Simulation summary

We ran HISS on TiRhAl2 (space group I4/mmm) (at 4.5 GPa) and found that its calculated band-gap energy is 0.00 eV.
We ran HSE12 on YZn$_{3}$ (space group Pm-3m) and found that its calculated band-gap energy is 0.00 eV.
When CdAlSiN3 (space group P21) (-3% biaxial strain in the (100) plane) is calculated with HSEsol, the calculated band-gap energy is 3.41 eV.
We ran GGA-PBEsol on ClNaO$_{2}$ (space group C2/c) (under uniaxial strain of +0.5% in the [001] direction) and found that its calculated band-gap energy is 2.38 eV.
When AgCNS (space group Pnnm) is calculated with evGW0@r2SCAN, the calculated band-gap energy is 4.00 eV. In the lab, AgCNS (C2/c) shows a band gap of 3.4 eV (powder, nanostructure, diffuse reflectance).
When CdPtIn (space group F-43m) is calculated with HISS, the calculated band-gap energy is 0.00 eV.
When GaLaLi$_{2}$O$_{4}$ (space group I-42m) is calculated with HSE, the calculated band-gap energy is 6.02 eV.
We ran HSE on LaO$_{3}$Y (space group R32) and found that its calculated band-gap energy is 5.38 eV.
We ran HSEsol on Ga2Se2Te (space group I41md) (-2% uniaxial strain along [001]) and found that its calculated band-gap energy is 2.49 eV.
We ran PBEsol+DMFT on Cu$_{2}$LaNi$_{3}$ (space group P6/mmm) and found that its calculated band-gap energy is 0.00 eV. Measurements on Cu2LaNi3 (P6/mmm) find a band gap of 0 eV (Haucke compound, a metal, no gap).
When Ge$_{2}$Mn$_{3}$Sn (space group P6/mmm) is calculated with optB86b-vdW, the calculated band-gap energy is 0.00 eV.
We ran DD-r2SCANH on Mg$_{3}$STe$_{2}$ (space group P-3m1) (biaxial ε$_{∥}$ = +2%, (10-10) plane) and found that its calculated band-gap energy is 1.40 eV.
We ran GGA-PBEsol on B2AsSb (space group R3m) (+2.4% biaxial strain in the (0001) plane) and found that its calculated band-gap energy is 0.72 eV.
When TaWGe (space group P4/nmm) (on the lattice of TaVGe) is calculated with r²SCAN, the calculated band-gap energy is 0.00 eV.
We ran r2SCANh on hexagonal diamond Si (space group P63/mmc) (+4.5% shear strain between [1-100] and [0001]) and found that its calculated band-gap energy is 0.94 eV. As measured, unstrained Si (4-layer polytype, P63/mmc) has a band gap of 1.2 eV (optical transmission).
When BaCuInSn (space group R3m) is calculated with AM05, the calculated band-gap energy is 0.00 eV.
When NbSi$_{6}$W$_{2}$ (space group C222) is calculated with WC, the calculated band-gap energy is 0.00 eV.
When In$_{2}$NP (space group R3m) is calculated with HSE03, the calculated band-gap energy is 0.00 eV.
We ran HSE on 3R-silver indium oxide and found that its calculated band-gap energy is 1.63 eV. As measured, it has a band gap of 2.05 eV (3-layer polytype, powder, diffuse reflectance).
When LiRbS$_{2}$Zn (space group C2/c) is calculated with MS0, the calculated band-gap energy is 3.54 eV.
We ran r²SCAN on HfSi$_{2}$Ta$_{2}$Zr (space group Fmm2) and found that its calculated band-gap energy is 0.00 eV.
We ran HSE on Si$_{4}$TaV (space group Cm) (lattice fixed to that of TaNbSi$_{4}$) and found that its calculated band-gap energy is 0.00 eV.
When CuAgGeS2Te (space group Cm) (+3% biaxial strain in the (010) plane, other dimensions held) is calculated with HSE, the calculated band-gap energy is 1.06 eV.
We ran optB88-vdW on C$_{5}$HfSi$_{4}$ (space group P3m1) and found that its calculated band-gap energy is 1.22 eV.
When Al$_{5}$RhTi (space group P4/mmm) is calculated with HSE, the calculated band-gap energy is 0.00 eV.
We ran HSE on CaCdF$_{4}$ (space group P4/mmm) (SL with (m, n) = (1, 1)) and found that its calculated band-gap energy is 6.37 eV.
We ran r²SCAN on Mg$_{4}$Se$_{5}$Zn (space group R3m) (under uniaxial strain of +3% in the [1-100] direction) and found that its calculated band-gap energy is 2.40 eV.
We ran HSE on BaKSb (space group P4/nmm) and found that its calculated band-gap energy is 1.34 eV.
We ran HSE03 on Nb$_{2}$Pt$_{3}$Ru$_{6}$Ta (space group C2/m) and found that its calculated band-gap energy is 0.00 eV.
We ran GGA-PBEsol on Ga$_{3}$In$_{3}$P$_{4}$Sb$_{2}$ (space group P3m1) (shear strain of +1.5% between the [11-20] and [1-100] directions) and found that its calculated band-gap energy is 0.00 eV.
When Co$_{3}$MoN$_{4}$ (space group Pmn2$_{1}$) is calculated with HSE, the calculated band-gap energy is 0.00 eV.
We ran evGW0@r2SCAN on Mg$_{2}$S$_{3}$Zn (space group P-3m1) (lattice fixed to that of Mg$_{2}$ZnSe$_{3}$) and found that its calculated band-gap energy is 2.85 eV.